DFT results

| Formula | Symmetry | System | measured | Method | Remark | Result |
|---|---|---|---|---|---|---|
| InAs | - | - | C44 = 39.59 GPa | MS2 | - | elastic constant C33 79.4 GPa; elastic constant C44 36.8 GPa; elastic constant C66 36.8 GPa |
| orthorhombic DyFeO₃ | - | - | - | RPBE | in its own antiferromagnetic order; 4f moments left out | net moment 0.00 μB per atom |
| C40 VSi₂ | P6₄22, #181 | - | a = 4.562 Å (hexagonal) | BEEF-vdW | - | lattice constant a 4.553 Å; lattice constant c 6.358 Å |
| antifluorite Mg₂Pb | - | - | volume = 26.62 Å³/atom (diffraction) | r2SCAN meta-GGA | - | volume 26.4 Å³ per atom |
| orthorhombic Cr₇C₃ | - | - | formation enthalpy = -149.2 kJ/mol (298 K, adiabatic oxygen combustion calorimetry) | r2SCAN meta-GGA | - | energy of formation 0.07 eV per atom |
| K₃Cu₃Th₂S₇ | Cmcm, #63 | - | - | r²SCAN+rVV10, corrected for spin-orbit coupling | - | energy of formation -1.53 eV per atom |
| rock-salt NaI | - | - | C44 = 7.33 GPa (300 K) | DFT-LDA | - | elastic constant C33 44.4 GPa; elastic constant C44 7.6 GPa; elastic constant C66 7.6 GPa |
| graphite (C) | P6₃/mmc, #194 | - | volume = 8.82 Å³/atom (diffraction) | BEEF-vdW | - | volume 9.7 Å³ per atom |
| monoclinic Ga₂S₃ | Cc, #9 | - | volume = 21.34 Å³/atom (294 K, diffraction) | vdW-DF-cx | - | volume 21.3 Å³ per atom |
| zircon-type HoVO₄ | - | - | C11 = 246.4 GPa | r²SCAN0 | - | isotropic shear modulus 59.5 GPa; isotropic Young's modulus 158 GPa; isotropic Poisson's ratio 0.329; elastic constant C11 282 GPa; elastic constant C12 53.7 GPa; elastic constant C13 96.1 GPa |
| BiPS₄ | Ibca, #73 | - | a = 10.601, b = 11.112, c = 19.661 Å (diffraction, on the paper's own axes) | r²SCAN+D4 | - | lattice constant a 11.089 Å; lattice constant b 10.600 Å; lattice constant c 19.596 Å |
| Pd2Si | P-62m | - | Debye temperature = 337 K (calorimetric, low-temperature specific heat) | MS2 | - | longitudinal speed of sound 5.46 km/s; transverse speed of sound 2.50 km/s; Debye temperature 340 K |
| Ru2Si3 | Pbcn | - | - | DFT-LDA | - | energy of formation -0.69 eV per atom |
| tellurantimony (Sb₂Te₃) | - | - | formation enthalpy = -56.5 kJ/mol (rhombohedral, 298 K) | optB88-vdW | - | energy of formation -0.11 eV per atom |
| spinel ZnFe2O4 | Fd-3m | - | a = 8.442 Å (spinel, powder, fine-grained, crystallites about 60 nm) | RPBE | - | lattice constant a 8.590 Å |
| double perovskite Sr₂InNbO₆ | P2₁/c, #14 | - | volume = 13.35 Å³/atom (diffraction) | revPBE | - | volume 14.1 Å³ per atom |
| xenotime TbPO₄ | - | - | - | r²SCANh | the highest polar mode's | TO phonon at Γ 1073 cm⁻¹ |
| γ-CsPbI₃ | Pnma, #62 | on the r2SCAN+rVV10 structure | - | DD-r²SCANH with spin-orbit coupling | - | calculated band gap 1.77 eV |
| SrCrO₄ | P2₁/c, #14 | on the r2SCAN structure | - | LC-ωPBE | - | calculated least direct gap 9.85 eV |
| MnP-type PtGe | Pnma, #62 | - | formation enthalpy = -91 kJ/mol, or -0.47 eV per atom (by direct synthesis calorimetry) | AM05 | - | energy of formation -0.50 eV per atom |
| ThSi2-type BaGe₂ | I4₁/amd, #141 | - | a = 4.755, c = 14.73 Å (alpha-ThSi2 type, high-pressure phase, X-ray diffraction) | r2SCAN meta-GGA | - | lattice constant a 4.806 Å; lattice constant c 14.779 Å |
| KInSe2 | C2/c | on the r2SCAN+rVV10 structure | KInSe2 (C2/c): optical gap = 2.71 eV (at an unstated temperature, from a Tauc plot of absorption, on a film) | G₀W₀@PBE | - | calculated band gap 2.87 eV |
| GaV₄S₈ | F4̄3m, #216 | - | GaV4S8 (R3m): ordered moment = 0.3 μB (for V, the larger of two sites' moments, at 1.5 K, by neutron diffraction, on a powder) | BLYP | - | spin moment of V 1.09 μB |
| pyrite-type NiS2 | Pa-3 | - | volume = 15.24 Å³/atom (135 K, diffraction) | HSE06+D3 | D3 may have made this false | volume 15.1 Å³ per atom |